HfZrO4 [P21/c, monoclinic], (001)-oriented surface, thickness t = 8.0 Å / PBEsol / mean nearest-neighbour (NN) spacing: 2.011 Å / film thickness measured between the outermost atomic centers: 6.850 Å / minimum atomic pair distance r_min: 1.949 Å
3R-WS2 [R3m, rhombohedral] / PBE+D3(BJ) / theoretical direct band gap: 1.929 eV; vs measured: smallest direct gap = 2.06 eV (3R, 77 K, A exciton transition energy, exciton binding not added)
SnMoSe4 [P-6m2], I substituting for Se (next to 3 Mo), 1 in 16 / PBE+D3(BJ) / DOS near EF (about ±0.4 eV): 0.377 states/eV per atom
fcc Au / EAM (force field) / bulk modulus: 146 GPa; vs measured: bulk modulus = 167 GPa (fcc, commercial purity)
IrPt [Pmmn, orthorhombic] / PBEsol / unit-cell parameter a: 2.747 Å / cell length b: 3.857 Å / c: 5.489 Å
Sc2Ge2S5 [P-3m1, trigonal], 2D slab, thickness of 2 layers / HSE06 / theoretical direct band gap: 1.418 eV
L11 NiCu, (11-20)-oriented surface, thickness t = 6.3 Å / PBE / mean nearest-neighbour (NN) spacing: 2.432 Å / film thickness measured between the outermost atomic centers: 5.008 Å / minimum atomic pair distance r_min: 2.375 Å
Y2Tl5In [I4/mmm, tetragonal] / PBE / unit-cell parameter a: 6.764 Å / c: 9.429 Å
Ba2ScTaO6 [Pmm2, orthorhombic] / r2SCAN / theoretical widest band gap in the vicinity of the Fermi level: 1.255 eV / theoretical energy of the lowest unoccupied state relative to the highest occupied state: 1.255 eV; vs measured: Ba2ScTaO6 (Fm-3m): band gap = 4.66 eV (powder, diffuse reflectance)
LiI [Fm-3m], (110) surface, 12.8 Å film / PBEsol / surface energy γ: 0.2 J/m²
WN [P63mc, hexagonal] / MACE-MPA-0 (machine-learned potential) / formation enthalpy: -0.2 eV/atom; vs measured: WN (phase not stated): formation enthalpy = -24 kJ/mol
ScTiN2 [Pmmn], Zr substituting for Ti, 1 in 8 / TPSS (remark: doubtful: it includes the strain energy of another functional's geometry) / substitution energy: -0.1 eV
MnNiP [Pnma, orthorhombic], (010)-oriented surface, thickness t = 3.4 Å / LDA / DOS near EF (about ±0.2 eV): 0.951 states/eV per atom / spin polarization P close to the Fermi level: -41.92 % / maximum atom-resolved spin moment: 2.680 μB
TiSeS [P-3m1, trigonal], chlorine-on-sulfur substitution, 1-in-8 replacement / PBE+D3(BJ) / unit-cell parameter a: 3.411 Å / c: 11.57 Å / doped-site bond distance d_avg, averaged over the 3 nearest neighbours: 2.523 Å / ΔV/V (per-atom volumes): 1.597 %
GeSi2C2 [R3m, rhombohedral] / LAK / DOS near EF (about ±0.4 eV): 0.118 states/eV per atom
rutile VO2 [P42/mnm, tetragonal] / revPBE / net magnetic moment μ: 0.3 μ_B/atom